DFT results

Ag5H4F (R-3m) by DFT-PBEsol (remark: without LO-TO splitting) → ω_max(Γ) 688 1/cm
Rb2AsCl5 (I4mm) by DFT (LDA) (remark: without LO-TO splitting) → ω_max(Γ) 378 1/cm
Ti2Ir (I4/mcm, No. 140) by DFT (r2SCAN) (remark: without LO-TO splitting) → ω_max(Γ) 269 1/cm
Nb2Mo4IrAl (Pm, No. 6) by DFT-PBEsol (remark: without LO-TO splitting) → ω_max(Γ) 332 1/cm
Ca2Zn3S4Se (I-4m2, No. 119) by DFT (r2SCAN) (remark: without LO-TO splitting) → ω_max(Γ) 354 1/cm
zinc-blende InP (F-43m), +1.8% shear strain between [001] and [110] by MACE-MPA-0 (machine-learned potential) (remark: without LO-TO splitting) → ω_max(Γ) 284 1/cm; vs lab value: unstrained InP (zincblende, F-43m): highest zone-centre phonon 308.2 cm⁻¹ (4.2 K, quoted from earlier work)
Cs2NaFeCl6 double perovskite, under +1.5% shear between [001] and [110] by DFT (r2SCAN) (remark: without LO-TO splitting) → ω_max(Γ) 287 1/cm; vs lab value: unstrained Cs2NaFeCl6 (Fm-3m): highest zone-centre phonon 299.7 cm⁻¹ (single crystal, 110 K, polarised Raman scattering)
La2Ag3AuSi4 (C222, No. 21), P = 1.5 GPa by DFT (r2SCAN) (remark: without LO-TO splitting) → ω_max(Γ) 435 1/cm